Computed values

We ran PBEsol on P_Se in GeSb2Se2Te2 [#166] (sublattice concentration 1/8) and found that its D(E) averaged from about 0.4 eV below to about 0.4 eV above E_F is 0.331 states/eV per atom.
When the (110) surface of antifluorite Li2S [#225] (10.1 Å slab) is calculated with rSCAN, the surface formation energy is 0.6 J m⁻².
We ran HSE06@PBE on Hf2ZrS4Te2 [#12] and found that its calculated smallest direct gap is 1.584 eV.
We ran LDA on the (100) surface of MgInAl2Si2 [Pmn21] (4.0 Å film) and found that its calculated bandgap is 0.0 eV.
We ran PBE on the (100) surface of In2Al2S5O [#5] (4.5 Å slab) and found that its calculated bandgap is 0.8 eV.
We ran revTPSS on the (11-20) surface of CdHgSeTe [R3m] (8.9 Å film) and found that its E_vac − E_VBM is 5.3 eV.
When the (010) surface of SnSiO4 [Cmmm] (16.1 Å film) is calculated with HSE06@PBE, the E_vac − E_VBM is 8.5 eV.
When the (11-20) surface of Al2GaP2As [#156] (3.9 Å slab) is calculated with r2SCAN, the surface formation energy is 0.7 J m⁻².
We ran PET-OMat-S (machine-learned potential) on Hf_Ti (site 2 of 3) in Ti4Nb3Al9 [#123] (sublattice concentration 1/8) and found that its substitution energy is 0.3 eV.
When a neutral Si-on-Co antisite in CoNiSi4 [C2/m] (36-atom cell, from the pure elements) is calculated with r2SCAN (remark: doubtful: it includes the strain energy of another functional's geometry), the defect formation enthalpy ΔH_f is 3.4 eV.
We ran PBE on HfTiO4 [#13] and found that its static dielectric constant ε_0 is 26. Measurements on HfTiO4 (Pbcn) find a static permittivity of 33.3 (ceramic, quenched (high) form).
We ran HSEsol on the (010) surface of MgZnO2 [#12] (6.0 Å slab) and found that its calculated smallest direct gap is 2.560 eV. Experimentally, MgZnO2 (alloy, P63mc) has a band gap of 4.5 eV (film).
We ran PBE on Sr2NF [#166] (remark: doubtful) and found that its hole conductivity effective mass (directional harmonic mean) is 3.036 m0.
When monoclinic InNbO4 is calculated with PBE, the shortest interatomic distance is 1.895 Å.
When Zr_Y (site 1 of 3) in LaY3O6 [#156] (sublattice concentration 1/12) is calculated with HSE06 (remark: doubtful), the net spin magnetization integrated over the cell is 1 Bohr magnetons.
When CsRbSnCl6 [#216] is calculated with PBEsol, the theoretical density is 3.408 g cm⁻³, the average distance from each atom to its closest neighbor is 2.712 Å, the lattice parameter along the a axis is 10.23 Å, the mean Rb–neighbor distance (12 nearest neighbors) is 3.620 Å and the mean Cs–neighbor distance (12 nearest neighbors) is 3.620 Å.
We ran PET-MAD-S 1.6 (machine-learned potential) on CaV2O6 [#12] and found that its V/N is 15 Å3/atom.
When a sheet of Hf2Sn2Se3S5 [Cm] (2 layers) is calculated with PBE, the calculated bandgap is 0.0 eV.
We ran PBE on a neutral Ge vacancy (site 1 of 11) in Ge11Si3 [P1] (42-atom cell) and found that its calculated electronic gap between occupied and empty levels is 0.000 eV.
We ran PET-OMat-S (machine-learned potential) on the (010) surface of alpha′-Ga2S3 [#9] (9.8 Å slab) and found that its surface formation energy is 0.4 J m⁻².
We ran optB88-vdW on the (100) surface of tetragonal WSi2 [I4/mmm] (4.8 Å film) and found that its E_vac − E_F is 4.9 eV. Measurements on WSi2 (I4/mmm) find a work function of 4.7 eV (approximate mid-value of reported values).
When O substituting for N (next to 3 In and 1 Sc) in InGaSc2N4 [P3m1] (1 in 16) is calculated with r2SCAN, the lattice parameter along the a axis is 3.471 Å, the lattice constant c is 10.73 Å, the mean dopant-site bond length (CN = 4) is 2.176 Å and the per-atom volume change ΔV/V_0 is 0.554 %.
We ran MACE-MPA-0+D3(BJ) (machine-learned potential) on neutral V_Mg (site 1 of 2) in Mg2CdZn3Te6 [#156] (36-atom host supercell, chemical potentials taken from the elemental phases) and found that its defect formation enthalpy ΔH_f is 2.9 eV.
We ran HSE06@PBE on the (110) surface of LuNbO4 [#141] (10.1 Å slab) and found that its E_vac − E_VBM is 8.7 eV.
When HfPtS4 [#10] is calculated with PBEsol (remark: doubtful: it includes the strain energy of another functional's geometry), the E_form is -0.9 eV/atom.
When a freestanding sheet of CdTeMoO6 [#113] (1-layer) is calculated with HSE06@PBE, the electron affinity χ is 4.3 eV.
When a thin (001)-oriented layer of LuBi (approx. thickness 12 Å, As instead of the outermost Bi) is calculated with PBE, the average distance from each atom to its closest neighbor is 2.900 Å, the geometric thickness (center to center of the outermost atoms) is 9.188 Å and the nearest-neighbour separation between a substitutional atom and the host film is 2.803 Å.
We ran SevenNet-0 (machine-learned potential) on C substituting for N in ScIn3N4 [P-43m] (1 in 16) and found that its substitution energy is 2.7 eV.
We ran PBEsol on the (11-20) surface of TlSbPBr [R3m] (7.9 Å film) and found that its E_vac − E_VBM is 4.2 eV.
We ran PBEsol on the (110) surface of Ni2GeSi [#25] (6.9 Å slab) and found that its calculated bandgap is 0.0 eV.
When a thin (001)-oriented layer of MnAlGe (approx. thickness 12 Å, In instead of the outermost Al) is calculated with PBEsol, the calculated bandgap is 0.0 eV.
When the (11-20) surface of CuPt-ordered Ga2AsSb (4.2 Å slab) is calculated with r2SCAN (remark: doubtful: it includes the strain energy of another functional's geometry), the surface formation energy is 0.5 J m⁻².